Cs2NiTe2 (Pbam) by r2SCAN+rVV10 → volume per atom 35 Å³ per atom
CdMg<sub>2</sub>Te<sub>3</sub> (P4<sub>2</sub>/mmc) by r2SCAN → calculated E<sub>g</sub>^dir 2.09 eV
YIr(BO3)2 (R-3) by HSE06 → ρ<sub>calc</sub> 6.32 g/cm³, signed distance to the hull of all other phases (positive above) 48 meV atom⁻¹
zinc-blende BP (F-43m) by r2SCAN → phonon frequency ω of the strongest Raman-active mode with ω > 50 cm⁻¹ 819 cm⁻¹, dS/dΩ of the strongest Raman line with ω > 50 cm⁻¹ 2685.5 10⁻⁹ per cm and steradian, combined scattering efficiency of all Raman peaks above 50 cm⁻¹ (longitudinal optical phonons omitted) 2685.5 10⁻⁹ per cm and steradian, fraction of the total integrated Raman intensity in the strongest peak 100 %, maximum phonon frequency ω<sub>max</sub> at the Gamma point (no NAC) 819 cm⁻¹; vs expt.: highest zone-centre phonon 794 cm⁻¹ (zinc blende, 300 K, Raman scattering)
SSe<sub>2</sub>Y<sub>3</sub> (Immm), (0 0 1)-oriented surface by r2SCAN → surface energy σ 0.5 J/m²
chalcopyrite-type zinc silicon phosphide, (1 0 0)-oriented surface by r2SCAN → surface energy σ 1.1 J/m²
Co2P (Fm-3m), (110) surface, no spin by r2SCAN → surface energy σ 2.3 J/m²
beta-aluminium titanate by HSE06 → calculated E<sub>g</sub>^dir 5.10 eV, ρ<sub>calc</sub> 3.74 g/cm³, signed distance to the hull of all other phases (positive above) 18 meV atom⁻¹; vs expt.: density 3770 kg/m³ (tialite)
AsBO<sub>3</sub> (Pa-3) by r2SCAN → volume per atom 12 Å³ per atom
Cs3GaS3 (P21/c), temperature: 300 by Boltzmann equation in PET-MAD, on a structure that the potential relaxed and DFT didn't → mean frequency-normalised phonon linewidth at 300 K from MLIP-based Boltzmann transport 8.65 %
ordered Hg<sub>0.25</sub>Cd<sub>0.75</sub>Se (P-4m2) by r2SCAN+rVV10 → E<sub>form</sub> -0.6 eV/atom
boron monosulfide (BS) (I4/m) by HSE06 → calculated E<sub>g</sub> 2.9 eV; vs expt.: BS (rhombohedral (r-BS), R-3m): optical gap 3.1 eV (powder, absorption onset at 400 nm, p-type, UV-vis absorption)
rhodium vanadate (RhVO<sub>4</sub>) (P2<sub>1</sub>), gap: HSE06, wavelength: 365, period: 100, width: 30, height: 150 by Meep, on r2SCAN with the gap of HSE06 → polarization extinction ratio (PER) of the wire grid at 365 nm 24.7 dB, WGP transmission T (λ = 365 nm) 66 %
CdO<sub>5</sub>Ti<sub>2</sub> (Cmcm) by r2SCAN → total (electronic + ionic) dielectric constant 31
BaGa<sub>2</sub>Si<sub>4</sub> (Cmcm), spin-restricted by r2SCAN → ρ<sub>calc</sub> 4.30 g/cm³, cohesive energy per atom 4.04 eV/atom, DOS at the Fermi level 0.035 per eV per atom
Ag<sub>2</sub>Au<sub>3</sub>Fe<sub>3</sub> (P4/mmm) by r2SCAN (remark: the magnetic order is undecided) → maximum local moment m<sub>max</sub> 3.10 μ_B, magnetic polarization J 0.00 T, magnitude of the spin polarisation of the Fermi-level density of states 0.00 %, ferromagnetic stabilization energy relative to the lowest competing magnetic order -0.9 meV per magnetic atom
Cs<sub>2</sub>HfN<sub>3</sub>OTa (Pbca) by r2SCAN → ρ<sub>calc</sub> 6.57 g/cm³, signed distance to the hull of all other phases (positive above) 23 meV atom⁻¹, cohesive energy per atom 5.70 eV/atom
K<sub>13</sub>O<sub>6</sub>Sr<sub>6</sub> (P4/mmm), (0 0 1)-oriented surface by r2SCAN → surface energy σ 0.1 J/m²
InNi<sub>2</sub>P (Pmmn), (0 1 2)-oriented surface, spin-restricted by PBEsol → surface energy σ 1.2 J/m²
ordered Ga<sub>0.25</sub>Al<sub>0.75</sub>As (P6<sub>3</sub>mc) by HSE06 → smallest vertical energy difference, up to 5 eV, between the electron band and the next band near the conduction band edge in HSE06 0.01 eV, HSE06-calculated limited DOS effective mass of electrons 0.15 m₀
As<sub>6</sub>Hf<sub>4</sub>Ru<sub>7</sub> (Amm2) by r2SCAN → volume per atom 16 Å³ per atom
Hg<sub>3</sub>O<sub>7</sub>S<sub>2</sub> (C2/c) by rev-vdW-DF2 → ρ<sub>calc</sub> 6.20 g/cm³, signed distance to the hull of all other phases (positive above) 42 meV atom⁻¹
CsO<sub>6</sub>SbTi<sub>2</sub> (P6<sub>3</sub>), (11-20)-oriented surface by r2SCAN → surface energy σ 0.5 J/m²
LaNiGa2 (Cmcm) by r2SCAN → shear modulus G 38 GPa, Young modulus 100 GPa
B<sub>4</sub>CMgZr<sub>2</sub> (R-3m) by r2SCAN → line resistivity at 8 nm linewidth and 300 K (square cross-section, r2SCAN) 43.8 μΩ cm
BaK<sub>4</sub>P<sub>6</sub>Zn<sub>6</sub> (P312) by r2SCAN → splitting between the lowest and next conduction bands at the conduction band minimum 0.77 eV, minimum energy spacing between the highest and second-highest valence bands near the band edge 0.00 eV, minimum eigenvalue of the hole effective-mass tensor 0.31 m₀, maximum eigenvalue of the hole effective-mass tensor 7.95 m₀, energy separation between the VBM and the opposite-spin valence band edge 0.00 eV, vertical energy spacing from the valence band edge to the next band below 0.00 eV
Ba<sub>2</sub>F<sub>9</sub>NTi<sub>2</sub> (P2/c) by r2SCANh → calculated E<sub>g</sub>^dir 4.47 eV, ρ<sub>calc</sub> 4.65 g/cm³
K<sub>3</sub>PSr<sub>2</sub> (P4/nmm) by r2SCAN → maximum local moment m<sub>max</sub> 0.17 μ_B, magnetic polarization J 0.00 T, magnitude of the spin polarisation of the Fermi-level density of states 0.00 %, ferromagnetic stabilization energy relative to the lowest competing magnetic order -10 meV per magnetic atom
AgAlSTe (Cc) by r2SCAN+rVV10 → calculated E<sub>g</sub> 1.9 eV
TlNdO3 (R-3) by HSE06+D3 (remark: 4f moments left out) → net spin moment 0.0 μB/atom
pyrite-type ruthenium ditelluride, temperature: 600, bands: hse06, carriers: holes, doping: 21 by AMSET (r2SCAN's bands fitted to HSE06's, with spin-orbit coupling) → p-type Seebeck coefficient S (AMSET, p = 10²¹ cm⁻³, T = 600 K) 145 uV/K
Cu<sub>2</sub>Gd<sub>2</sub>LaO<sub>10</sub>SrTa (P-1) by r2SCAN+U, with HSE06's ε∞ → total (electronic + ionic) dielectric constant 85